Computed values

As measured, FeSi2 (Cmce) has a formation enthalpy of -18.6 kcal/mol (298 K). With r2SCAN, we obtain for monoclinic FeSi2 (iron disilicide) [#12] an enthalpy of formation of -0.15 eV/atom.

With r2SCAN, we obtain for rhombohedral Mg2ScAlO5 [#160] an enthalpy of formation of -3.27 eV/atom.

With r²SCAN+rVV10, we obtain for rhombohedral IrB2 (iridium diboride) [#166] an enthalpy of formation of -0.04 eV/atom.

With PBE, we obtain for trigonal KPa2As3 [#164] an enthalpy of formation of -0.88 eV/atom.

Calculations on rhombohedral NaInI2 [#166] with r²SCAN+rVV10 yield an enthalpy of formation of -0.95 eV/atom.

Calculations on tetragonal YAgS2 [#109] with r²SCAN+rVV10 yield an enthalpy of formation of -1.55 eV/atom.

With r2SCAN, we obtain for hexagonal Ti4WCuC4 [#187] an enthalpy of formation of -0.62 eV/atom.

Calculations on monoclinic Sr2BiF [#14] with r2SCAN yield an enthalpy of formation of -2.29 eV/atom.

With r2SCAN, we obtain for orthorhombic Re2P [#62] an enthalpy of formation of -0.31 eV/atom.

Experimentally, YPt3 (Pm-3m) has a formation enthalpy of -0.901 eV per atom (give or take 0.021, by direct synthesis calorimetry). With PBE, we obtain for AuCu3-type YPt3 an enthalpy of formation of -0.99 eV/atom.

With r²SCAN+rVV10, we obtain for trigonal Th(HPO3)2 [#164] an enthalpy of formation of -2.43 eV/atom.

With r2SCAN, we obtain for orthorhombic LuO(OH) (lutetium oxide hydroxide) [#31] an enthalpy of formation of -2.81 eV/atom.

Calculations on cubic NiHg [#221] with r2SCAN yield an enthalpy of formation of 0.23 eV/atom.

With r2SCAN, we obtain for tetragonal RbNa2BaH5 [#123] an enthalpy of formation of -0.37 eV/atom.

With r²SCAN+D4, we obtain for monoclinic ordered Ge0.6Si0.4Te [#8] an enthalpy of formation of 0.07 eV/atom.

Calculations on rhombohedral Zn3In2Se6 [#146] with r²SCAN+rVV10 yield an enthalpy of formation of -0.75 eV/atom.

Calculations on orthorhombic LuYAl2O6 [#31] with LDA yield an enthalpy of formation of -3.72 eV/atom.

Calculations on triclinic Pt4AgGe [#2] with r2SCAN yield an enthalpy of formation of -0.21 eV/atom.

Calculations on rhombohedral CaPr2Pt2 [#148] with r2SCAN yield an enthalpy of formation of -1.01 eV/atom.

With r2SCAN, we obtain for tetragonal AlSbO4 (aluminium antimonate) [#109] an enthalpy of formation of -2.31 eV/atom.

Calculations on LaPt2Ge [Cmcm] with r2SCAN yield an enthalpy of formation of -1.09 eV/atom.

Calculations on orthorhombic Cs3YAs2 [#72] with r²SCAN+rVV10 yield an enthalpy of formation of -0.90 eV/atom.

Calculations on cubic ScAg2Al [#225] with r²SCAN+rVV10 yield an enthalpy of formation of -0.33 eV/atom.

Calculations on Pb2PdCl6 [C2/m] with r2SCAN yield an enthalpy of formation of -1.12 eV/atom.